How well do first-principles methods describe Cs3AlAs2 (P21/c)?

Volume
- calculated, r²SCAN+rVV10: 39.6 Å³/atom
- measured: 40.42 Å³/atom (diffraction)